Computed values

SnPt2S2Se4 (No. 8), neutral selenium-site vacancy (VSe) (site 1 of 4), 36-atom simulation cell by HSEsol (remark: doubtful) → theoretical widest gap in the density of states around E_F 0.696 eV
VIn2AlO6 (No. 146), neutral oxygen-site vacancy (v_O) (site 2 of 2), 40-atom simulation cell by HISS → theoretical widest gap in the density of states around E_F 3.145 eV, theoretical HOMO-LUMO energy gap ΔE_HL 3.145 eV, total spin moment m_s of the cell 8 μ_B, highest spin moment of any atom 1.673 μ_B
Bi2Se3 (No. 11) by HSE06 → mean atomic volume 32.5 A^3/atom; vs measured: Bi2Se3 (R-3m): volume 28.38 Å³/atom (diffraction)
Ta5GaB2 (No. 69), neutral gallium-site vacancy (VGa), vs. pure elements, 32 atoms/cell by BEEF-vdW → ΔE_f 3.84 eV
MgTeMoO6, tantalum incorporated on the molybdenum sublattice (TaMo) in a sheet, sublattice concentration 1/4 by PBEsol (remark: doubtful) → valence band maximum below the vacuum level 7.69 eV
Ti3Pt (Pm-3n), Ir substituting for Pt, 25% Ir by r2SCAN → D(E) averaged from about 0.4 eV below to about 0.4 eV above E_F 1.196 states/eV per atom
MnCoPt2Ni2(001) slab (No. 10), 19.0 Å thick film by HSE06 (remark: doubtful: it includes the strain energy of another functional's geometry) → surface energy 1.25 J m-2
MgZnSi2O6 (C2/c), (001) surface, 7.4 Å film by HSE06 → ⟨d_NN⟩ 1.690 Å, vertical distance between the film's topmost and bottommost nuclei 6.350 Å, minimum interatomic distance 1.548 Å